Computed values

Ag4 Au1 Sn1 (space group C2, #5)
functional: r2SCAN+SOC
V/N: 18.2 A^3/atom

Co4 Si4 Ti1 Zr3 (space group I4mm, #107)
functional: SevenNet-0 (machine-learned potential)
G<sub>VRH</sub>: 45.58 GPa
Hill-averaged Young's modulus: 124.6 GPa
maximum zone-centre phonon frequency ω<sub>max</sub> of the modelled cell: 380.2 cm⁻¹
mixing enthalpy with respect to P4/nmm ZrCoSi and P4/nmm TiCoSi: 9.508 meV per atom
Poisson's ratio ν<sub>H</sub> in the Hill approximation: 0.366
polycrystalline longitudinal sound velocity: 5.848 km s⁻¹

In3Bi2 (space group P-3m1)
functional: MACE-MPA-0 (machine-learned potential)
frequency of the lowest Γ-point optical mode (negative values denote imaginary frequencies): 33.15 cm⁻¹

Br3 I1 (space group P-1, #2), at a pressure of 1 GPa
functional: HSE06+D3
a-axis length: 5.604 Å
b lattice parameter: 6.076 Å
c-axis lattice parameter: 8.618 Å
density: 4.498 g/cm3
average distance from each atom to its closest neighbor: 2.601 Å
shortest Br–X distance (X in the first shell): 2.511 Å

As1 Ga2 In2 P2 Sb1 (space group P2, #3), at a pressure of 2 GPa
functional: HSE06
calculated bandgap: 0.71 eV

ordered ZnS<sub>0.4</sub>Se<sub>0.6</sub> (space group Imm2, #44), uniaxial [010] strain of +1.2%
functional: PBEsol
frequency of the lowest Γ-point optical mode (negative values denote imaginary frequencies): 55.77 cm⁻¹
average ε<sub>∞</sub>: 6.885
directionally averaged long-wavelength refractive index: 2.624

Al1 Pt1 Zr1 (space group P6<sub>3</sub>/mmc, #194)
functional: EAM (force field)
remark: without LO-TO splitting
top zone-centre optical mode: 252 cm⁻¹

ordered Hf<sub>0.75</sub>Zr<sub>0.25</sub>B (space group Cm, #8)
functional: optB86b-vdW
DOS within ~0.4 eV of E<sub>F</sub>: 0.570 states/eV per atom

Au4 Ga1 Hf4 In3 (space group P-43m, #215)
functional: r2SCAN
V/N: 21.6 A^3/atom

Al2 Ba1 Se4 (space group I4/m, #87)
functional: PBEsol
V/N: 27.2 A^3/atom

PbO<sub>2</sub> (lead dioxide) (space group I4<sub>1</sub>/amd, #141)
functional: PBEsol
bulk modulus B: 105 GPa
measured: PbO2 (P42/mnm): bulk modulus 170 GPa

As1 F5 O1 Rb2 (space group I4mm, #107), -0.5% biaxial strain parallel to (110)
functional: SevenNet-l3i5 (machine-learned potential)
E(ε) − E(0): 0.070 meV per atom
mean in-plane stress σ<sub>∥</sub> (positive = tensile): -0.117 GPa

rhombohedral germanium telluride
functional: r2SCAN
calculated bandgap: 0.58 eV
measured: band gap 0.6 eV (distorted rock salt)

As1 Rh1 Zr1 (space group F-43m, #216)
functional: PET-OMat-S (machine-learned potential)
polycrystalline longitudinal sound velocity: 5.260 km s⁻¹
polycrystalline transverse sound velocity: 2.659 km s⁻¹
Debye temperature from elastic constants: 332.9 K

Cd4 S1 Te4 Zn1 (space group R3m, #160)
functional: PBEsol
calculated bandgap: 0.30 eV

Ca2 O1 S1 (space group R-3m, #166)
functional: PBEsol+D3(BJ)
calculated minimum direct band gap: 2.907 eV